LiAg3Cl2Br2 (P4mm), -1% uniaxial strain along [100] by PET-OMAD-S (machine-learned potential) → energy relative to the unstrained cell 0.160 meV/atom, uniaxial stress, positive in tension -0.256 GPa
Ge5Si2C3 (#160) by GFN1-xTB (tight binding) → calculated band gap 0.0 eV
Hg2SeTe (P-4m2), on the lattice of Cd2SeTe by hybrid DFT (HSE06) → calculated band gap 0.0 eV
Li2TaSbO6 (#146), P = 9 GPa by DFT (r2SCAN) → calculated band gap 4.0 eV
Li2CuTeS3I (Cm), +2% biaxial strain in the (010) plane by DFT-PBE (remark: doubtful) → mean in-plane stress, positive in tension 0.875 GPa
Cu2Al2Se3Te (C2), -0.8% uniaxial strain along [100] by DFT-PBE → lattice constant a 12.61 Å, lattice constant b 5.783 Å, lattice constant c 5.777 Å, density 4.799 g/cm³, mean distance to the nearest neighbour 2.455 Å, shortest distance from Al to its first shell of neighbours 2.432 Å
rock-salt InN (#225) by CHGNet 0.3.0 (machine-learned potential) → bulk modulus 99 GPa; vs expt.: bulk modulus = 170 GPa
CSi5 (#119) by PET-OMat-S (machine-learned potential) → volume 17 Å³ per atom